Computed values

1. RhNi3Al4 (P4/mmm, #123): hybrid DFT (HSE06) formation enthalpy -0.85 eV atom⁻¹
2. ScTa5 (C2/m, #12): DFT (r2SCAN) mass density 13.94 g/cm³, average nearest-neighbor distance ⟨dNN⟩ 2.826 Å, lattice parameter a 10.58 Å, lattice parameter b 3.309 Å, length of lattice vector c 6.849 Å, conventional unit-cell parameter β 109.3 deg
3. MoPt2 (Immm), at 4 GPa: HSE12s calculated energy band gap 0.00 eV
4. SbPS (P4/nmm), on the lattice of SbPSe: SCAN+rVV10 electronic density of states near the Fermi level (within about 0.2 eV) 0.368 states/eV per atom
5. α-As2Te3 (C2/m), -1.6% biaxial strain in the (100) plane: r2SCAN+D3(BJ) mean atomic volume 28.4 Å^3/atom; vs experiment: unstrained As2Te3 (C2/m): volume = 28.45 Å³/atom (diffraction)
6. Sn3SbO4F3 (R3, #146): DFT (PBEsol) formation enthalpy -1.66 eV atom⁻¹
7. CdGe2 (R-3m, #166): PET-OMat-S (machine-learned potential) formation enthalpy 0.19 eV atom⁻¹
8. InSnBi (P-43m, #215): DFT (r2SCAN) formation enthalpy 0.18 eV atom⁻¹
9. YZrPt2 (P4/mmm, #123): PET-OMAD-S (machine-learned potential) bulk modulus K 127 GPa
10. strontium orthostannate (Sr2SnO4) (P21/c, #14), uniaxial strain ε = +0.8% along [010]: DFT (r2SCAN) lattice parameter a 6.113 Å, lattice parameter b 7.543 Å, length of lattice vector c 11.10 Å, mass density 5.122 g/cm³, average nearest-neighbor distance ⟨dNN⟩ 2.110 Å, shortest O–X distance (X in the first shell) 1.942 Å
11. silica (SiO2) (Ama2, #40), 8 GPa: hybrid DFT (HSE06) calculated lowest direct bandgap 8.245 eV; vs experiment: SiO2 (P42/mnm) at ambient pressure: optical gap = 8.75 eV (single crystal, 290 K, optical absorption threshold)
12. Cu2MnZrS4 (Fmm2, #42): HISS effective mass of electrons 0.68 m_0